{"compound": "La3Sb2Se3", "space_group": "P21/m", "method": "r2SCAN", "density [g/cm³]": 6.03, "energy above competing phases [meV/atom]": 78, "cohesive energy [eV/atom]": 4.90, "states at Fermi level [per eV per atom]": 0.22}
{"compound": "HfSiTe", "space_group": "P4/nmm", "system": "scheme: MBD-FI, parts: layers", "method": "HSE06 without dispersion (on r2SCAN+D4's structures)", "exfoliation energy in HSE06 without a dispersion term [meV/Å²]": 2.4}
{"compound": "wurtz-kesterite Ag2ZnSiS4", "method": "r2SCAN", "calculated least direct gap [eV]": 2.37, "observed": "band gap 3.28 eV (monoclinic, direct)"}
{"compound": "Ni2Ir3Pt3", "space_group": "P4/nmm", "method": "r2SCAN", "density [g/cm³]": 19.24, "energy above competing phases [meV/atom]": 18, "cohesive energy [eV/atom]": 6.03, "states at Fermi level [per eV per atom]": 0.93}
{"compound": "Dy15H4O15F11", "space_group": "Cm", "method": "r2SCAN", "remark": "4f levels left out", "calculated band gap [eV]": 4.2}
{"compound": "BaSrIrTaO6", "space_group": "F-43m", "system": "(110) surface", "method": "r2SCAN", "surface energy [J/m²]": 1.6}
{"compound": "Hf7Ti2Hg6", "space_group": "P-3c1", "method": "r2SCAN", "formation energy [eV per atom]": 0.0}
{"compound": "BaAg7FeV7F48", "space_group": "C2/m", "method": "r2SCANh", "remark": "the magnetic order is undecided", "largest atomic moment [μB]": 3.37, "magnetisation [T]": 0.05}
{"compound": "TiFe40Zn7", "space_group": "Cm", "method": "r2SCAN", "density [g/cm³]": 7.84, "energy above competing phases [meV/atom]": 16, "cohesive energy [eV/atom]": 4.21, "states at Fermi level [per eV per atom]": 0.61}
{"compound": "TlAuTe2", "space_group": "P4/mbm", "method": "HSE06", "volume [Å³ per atom]": 34}
{"compound": "Ca2Pd3Ag14", "space_group": "R-3m", "system": "(10-11) surface plane", "method": "r2SCAN", "work function [eV]": 3.9}
{"compound": "GeSe2", "space_group": "I212121", "system": "(013) surface", "method": "r2SCAN+rVV10", "surface energy [J/m²]": 0.5}
{"compound": "Na2PaTaO6", "space_group": "P21/c", "method": "r2SCAN", "electron self-trapping energy [eV]": 0.89, "depth of the self-trapped electron's level [eV]": 1.77, "self-trapping energy of an electron on a metal or metalloid [eV]": 0.89}
{"compound": "InO(NO3)", "space_group": "P-1", "method": "rev-vdW-DF2", "calculated band gap [eV]": 2.1}
{"compound": "Ca4GeTe2", "space_group": "I-42d", "system": "neutral vacant Te site (VTe), μ_Te at the Te-rich limit", "method": "r2SCAN+rVV10", "formation energy [eV]": 4.3}
{"compound": "CaScS2", "space_group": "R-3m", "method": "r2SCAN", "density [g/cm³]": 3.10, "energy above competing phases [meV/atom]": 47, "cohesive energy [eV/atom]": 5.25, "states at Fermi level [per eV per atom]": 0.42}
{"compound": "VGa2Al", "space_group": "I-4m2", "method": "r2SCAN+rVV10", "shear modulus [GPa]": 103, "Young's modulus [GPa]": 247}
{"compound": "Lu2RuAl", "space_group": "P4/mmm", "method": "r2SCAN", "formation energy [eV per atom]": -0.5}
{"compound": "wurtzite AlAs", "method": "HSE06", "formation energy [eV per atom]": -0.6, "observed": "AlAs (F-43m): formation enthalpy -116.3 kJ/mol, or -0.6027 eV/atom (298.15 K)"}
{"compound": "PbTi14Sn4TcO40", "space_group": "P-1", "method": "HSE06", "calculated band gap [eV]": 2.4}
{"compound": "Sr4Ga2O6Te", "space_group": "I4/mmm", "method": "r2SCAN+rVV10", "bulk modulus [GPa]": 98}
{"compound": "TaVO5", "space_group": "Pnma", "system": "element: Li", "method": "r2SCAN+U", "capacity on filling it with Li [mAh/g]": 84}
{"compound": "Na3GaO2(O2)", "space_group": "P-1", "system": "(101) surface plane", "method": "r2SCAN", "surface energy [J/m²]": 0.5}
{"compound": "kyawthuite (BiSbO4)", "space_group": "C2/c", "method": "r2SCAN+rVV10", "volume [Å³ per atom]": 13, "observed": "volume 12.86 Å³/atom (293 K, diffraction)"}